{"formula": "Cu4Pt3", "sg": "R3, rhombohedral", "xc": "EAM (force field)", "bulk modulus [GPa]": 177}
{"formula": "InPd3Hf2", "sg": "P-3m1, trigonal", "xc": "r2SCAN+SOC", "DOS within ~0.4 eV of EF [states/eV per atom]": 0.570}
{"formula": "Ni8Ti(101) surface", "sg": "I4/mmm, tetragonal", "case": "12.7 Å thick film", "xc": "PBEsol", "total magnetic moment per atom [Bohr magnetons per atom]": 0.2}
{"formula": "GaMg3Ca2", "sg": "R-3m, rhombohedral", "case": "Si_Ga, dopant: Si, 25%", "xc": "rev-vdW-DF2", "DOS within ~0.4 eV of EF [states/eV per atom]": 0.629}
{"formula": "CaO2(001) surface", "sg": "Immm, orthorhombic", "case": "9.1 Å thick film", "xc": "r²SCAN", "E_surf [J/m²]": 0.8}
{"formula": "Pd2SrSb(100) surface", "sg": "Pnma, orthorhombic", "case": "11.6 Å thick film", "xc": "PET-OMat-S (machine-learned potential)", "E_surf [J/m²]": 0.8}
{"formula": "InBa4O(001) surface", "sg": "I4_1/a, tetragonal", "case": "18.0 Å thick film", "xc": "r²SCAN", "mean distance to the closest neighbouring atom [Å]": 2.706, "distance between the top and bottom atomic planes of the slab [Å]": 16.67, "separation of the closest pair of atoms [Å]": 2.480}
{"formula": "KGaSe2", "sg": "C2/c", "case": "As substituting for Se, 1 in 16", "xc": "GW (G₀W₀@r2SCAN)", "remark": "doubtful", "theoretical largest gap near EF [eV]": 1.825}
{"formula": "L12 InPt3(311) surface", "sg": "Pm-3m, cubic", "case": "6.0 Å thick film", "xc": "HSE06", "remark": "doubtful: it includes the strain energy of another functional's geometry", "E_surf [J/m²]": 1.7}
{"formula": "GaZn4Ca5(101) surface", "sg": "P4/mmm, tetragonal", "case": "3.5 Å thick film", "xc": "r2SCAN+SOC", "remark": "doubtful: it includes the strain energy of another functional's geometry", "E_surf [J/m²]": 0.9}
{"formula": "PtZrHfS6", "sg": "P3m1, trigonal", "case": "neutral Va_S (site 6 of 6), 36-atom simulation cell", "xc": "rVV10", "remark": "doubtful: the moment doesn't fit the electron count, so bands are partly filled on this k-mesh", "net μ_spin per cell [Bohr magnetons]": 1.831, "maximum site-projected spin moment [Bohr magnetons]": 0.231}
{"formula": "Pt3Zr2Se10", "sg": "C2/m, monoclinic", "case": "2D sheet, 1L nanosheet", "xc": "r2SCAN+D3(BJ)", "cleaving energy [J/m²]": 0.4}
{"formula": "wurtzite InSb", "sg": "P6_3mc, hexagonal", "xc": "TASK", "theoretical band gap [eV]": 0.4, "measured": "InSb (zinc blende, F-43m): band gap = 0.17 eV (300 K, infrared absorption)"}
{"formula": "Au4Cs4I7Br5", "sg": "Cmm2, orthorhombic", "xc": "PET-MAD-S 1.6 (machine-learned potential)", "polycrystalline transverse sound velocity [km/s]": 1.087, "ΘD (elastic) [K]": 107.0}
{"formula": "ordered TaW4.5Mo0.5", "case": "(10-10) slab, film thickness ~8 Å, {211}-oriented with respect to the parent cubic axes, Co in place of the outermost W", "xc": "r²SCAN", "total magnetic moment per atom [Bohr magnetons per atom]": 0.4}
{"formula": "NbZrHf2N3", "sg": "R3m, rhombohedral", "xc": "LDA", "DOS within ~0.2 eV of EF [states/eV per atom]": 0.482}